Fe9Ga2Si [I4/mmm] / PET-OMat-S (machine-learned potential) / atomic volume 12 Å^3/atom
tetragonal Pr2Ni2Cd [P4/mbm] / PBE / atomic volume 22 Å^3/atom; vs measured: volume 21.60 Å³/atom (diffraction)
rhombohedral chromium(III) telluride [R-3], +0.5% biaxial strain in the (11-20) plane / MACE-MPA-0 (machine-learned potential) / atomic volume 26 Å^3/atom; vs measured: unstrained Cr2Te3 (P-31c): volume 24.27 Å³/atom (diffraction)
WC-type niobium mononitride, +2.25% biaxial strain in the (0001) plane / rev-vdW-DF2 / atomic volume 11 Å^3/atom; vs measured: unstrained NbN (P-6m2): volume 10.44 Å³/atom (diffraction)
rhombohedral LGSe [R3m] / SevenNet-0 (machine-learned potential) / atomic volume 24 Å^3/atom; vs measured: LiGaSe2 (Pna21): volume 22.98 Å³/atom (diffraction)
tetragonal copper indium oxide [P4mm], at 3 GPa / SevenNet-0 (machine-learned potential) (remark: doubtful) / atomic volume 11 Å^3/atom; vs measured: CuInO2 (R-3m) at ambient pressure: volume 13.60 Å³/atom (diffraction)
tetragonal TiSiGeNbO8 [I-4m2] / r2SCAN / atomic volume 11 Å^3/atom
rhombohedral ordered Hg0.5Zn0.5S0.5Se0.5 [R3m] / PBE / atomic volume 25 Å^3/atom